DFT results

Task: estimate the DFT (r2SCAN) result for HfZrMo₄O₁₆ in #6 (+0.8% biaxial strain in the (001) plane).
Answer: atomic volume 18.1 Å³ per atom

Task: estimate the r²SCAN+D3(BJ) result for C₁₈H₈N₄O₂ in #12 (at 4 GPa).
Answer: hole conductivity effective mass (directional harmonic mean) 1.612 mₑ

In experiments on Ca3SiO (Pnma), the volume is 20.98 Å³/atom (diffraction).
Q: What does vdW-DF2 give for Ca3SiO in Pnma?
A: The atomic volume is 21.8 Å³ per atom.

Q: What does DFT-PBEsol give for BaCuPS₄ in #82?
A: The calculated smallest direct gap is 2.032 eV.

Q: What does SOGGA give for Ba₃In₂As₂P₂ in #8 (-0.75% biaxial strain in the (001) plane)?
A: The energy difference ΔE with respect to the unstrained lattice is 0.908 meV/atom and the mean in-plane normal stress in the tension-positive convention is -0.610 GPa.

Q: What does hybrid DFT (HSE06) give for C6H8I2N2Ni in P2/c (remark: doubtful: it includes the strain energy of another functional's geometry)?
A: The ΔEf is -0.21 eV/atom.

Q: What does rev-vdW-DF2 give for Sc₂Si₄O₁₁ in #2?
A: The atomic volume is 14.6 Å³ per atom.

Task: estimate the DFT-PBEsol result for Rh₁₀SnGe₅ in #6 (-1.5% biaxial strain in the (001) plane).
Answer: atomic volume 14.0 Å³ per atom

Task: estimate the mBEEF result for Mg₂ScWO₆ in #146 (remark: doubtful: it includes the strain energy of another functional's geometry).
Answer: ΔEf -2.84 eV/atom

Q: What does HSE06+D3 give for Ta2Se5 in Pmmn (-2% biaxial strain in the (001) plane)?
A: The calculated band-gap energy is 1.25 eV.

Q: What does DFT (r2SCAN) give for double perovskite Ba₂CdWO₆ in #225?
A: The K0 is 135 GPa.

Task: estimate the hybrid DFT (HSE06) result for RbTlZn₂Bi₂ in #164 (remark: doubtful: it includes the strain energy of another functional's geometry).
Answer: ΔEf -0.15 eV/atom

Task: estimate the DFT (r2SCAN) result for GeSb2S4 in I-4m2.
Answer: calculated density 4.572 g/cm^3, mean nearest-neighbour distance 2.701 angstrom, lattice constant a 5.461 angstrom, unit-cell parameter c 10.82 angstrom and mean distance between the S site and its first-shell neighbors 2.722 angstrom

Task: estimate the hybrid DFT (HSE06) result for PdAg₂F₅ in #12 (remark: doubtful: the k-mesh, or the interpolation on it, may be too coarse).
Answer: DOS near EF (about ±0.2 eV) 0.029 states/eV per atom

Task: estimate the hybrid DFT (HSE06) result for NiPtAl2 in P4/mmm.
Answer: atomic volume 13.2 Å³ per atom

Task: estimate the r²SCAN+rVV10 result for Tl2PBi in I-42d (remark: doubtful: it includes the strain energy of another functional's geometry).
Answer: ΔEf 0.22 eV/atom